First-principles data

[AM05] rhombohedral lithium niobium oxide (LiNbO3) (R3m): theoretical band-gap energy = 2.8 eV [measured: LiNbO3 (R3c): band gap = 4.0 eV (approximate value)]
[HSE06@PBE] orthorhombic ordered Ba0.5Sr0.5HfO3 (Amm2), ε_biax = +2% in the (001) plane: theoretical smallest direct gap = 5.457 eV
[PBEsol] cubic manganese nitride (MnN) (Fm-3m): heat of formation = -0.4 eV per atom
[PBE] monoclinic scandium lutetium fluoride (ScLuF6) (P2/m) (remark: doubtful): directionally averaged hole effective mass (harmonic mean) = 2.214 m_0
[LDA] hexagonal tantalum tungsten sulfide (TaWS4) (P-6m2): volume per atom = 18 A^3/atom
[HSE06@PBE] S (P3121), +0.8% biaxial strain in the (11-20) plane: theoretical smallest direct gap = 3.017 eV
[PBE+D3(BJ)] monoclinic ordered W0.5Mo0.5S0.75Te1.25 (Pm), +1.5% [100] uniaxial strain: directionally averaged hole effective mass (harmonic mean) = 1.882 m_0, total energy per atom referenced to zero strain = 2.172 meV per atom, tension-positive uniaxial stress = 2.217 GPa
[HSE06@PBE] BaSrZr2O6 (P4/mmm), at 6 GPa: theoretical band-gap energy = 5.2 eV
[PBEsol] tetragonal bismuth titanium aluminum oxide (Bi3TiAl2O9) (P4/mmm), at p = 12 GPa: volume per atom = 11 A^3/atom
[PBEsol] tetragonal Bi2O2Se (I4/mmm), -1.5% [001] uniaxial strain: lowest zone-centre optic mode frequency (negative when imaginary) = 58.34 cm-1
[PET-MAD-S 1.6 (machine-learned potential)] stannite-type Cu2ZnSnS4: heat of formation = -0.6 eV per atom [measured: Cu2ZnSnS4 (I-4): formation enthalpy = -467.6 kJ/mol]
[PBEsol] rutile GeO2, ε_biax = -0.5% in the (001) plane: volume per atom = 9 A^3/atom [measured: unstrained GeO2 (P42/mnm): volume = 9.26 Å³/atom (diffraction)]
[r2SCAN] cubic Ca3Pb intermetallic (Pm-3m), ε_biax = +1% in the (110) plane: volume per atom = 33 A^3/atom
[HSE06] diamond (C): theoretical band-gap energy = 5.3 eV [measured: band gap = 5.48 eV (diamond, CVD)]
[rev-vdW-DF2] hexagonal iron niobium selenide (FeNbSe4) (P-6m2), +0.75% [11-20] uniaxial strain: c-axis lattice parameter = 12.21 Å, mass density = 6.318 g/cm³, avg. NN distance rNN = 2.508 Å, smallest first-neighbour distance of iron = 2.423 Å, maximum first-shell Fe–neighbour separation r_max = 2.428 Å, average strain perpendicular to the loading direction = -0.181 %
[PBE+D3] CsLiZnF4 (P4/mmm), at 4 GPa: directionally averaged hole effective mass (harmonic mean) = 1.429 m_0
[GFN1-xTB (tight binding)] monoclinic ordered MoS0.75Se1.25 (Pm), -0.5% [100] uniaxial strain (remark: doubtful: it relaxed to a cell whose proportions differ from the given one's by over 8%): directionally averaged hole effective mass (harmonic mean) = 1.193 m_0, total energy per atom referenced to zero strain = 0.193 meV per atom, tension-positive uniaxial stress = -0.625 GPa
[PBE] orthorhombic molybdenum manganese oxide (MoMnO4) (Cmmm), at p = 5 GPa: density of states N(E) averaged over approximately EF ± 0.2 eV = 0.506 states/eV per atom, spin polarisation near the Fermi level = -34.48 %, maximum site-projected spin moment = 2.689 μ_B
[MACE-MPA-0 (machine-learned potential)] orthorhombic TaW intermetallic (Cmmm), under uniaxial strain of -4.5% in the [010] direction, other dimensions fixed: total energy per atom referenced to zero strain = 52.20 meV per atom, tension-positive uniaxial stress = -23.48 GPa
[optB86b-vdW] tetragonal Co4AgCu3 intermetallic (I4/mmm), under uniaxial strain of +2.4% in the [001] direction, other dimensions fixed: density of states N(E) averaged over approximately EF ± 0.2 eV = 1.054 states/eV per atom, spin polarisation near the Fermi level = -71.57 %, maximum site-projected spin moment = 1.726 μ_B
[LDA] cubic Pt (Fm-3m): cell length a = 3.894 Å, mass density = 21.95 g/cm³, avg. NN distance rNN = 2.753 Å [measured: a = 3.912 Å (fcc (A1)), density = 21.41 g/cm³ (fcc, 293 K)]
[PET-MAD-S 1.6+D3(BJ) (machine-learned potential)] cubic lead strontium titanium oxide (PbSrTi2O6) (Fm-3m), -1% [001] uniaxial strain: total energy per atom referenced to zero strain = 1.035 meV per atom, tension-positive uniaxial stress = -2.827 GPa
[vdW-DF-cx] tetragonal ordered Li0.8Na0.2F (I4/mmm), sheared by +3.38% between the [001] and [100] axes: conduction-band effective mass = 0.79 m_0
[PBEsol] Cu2Ni3Sn2 (Cm), +2.4% biaxial strain in the (100) plane: density of states N(E) averaged over approximately EF ± 0.2 eV = 0.633 states/eV per atom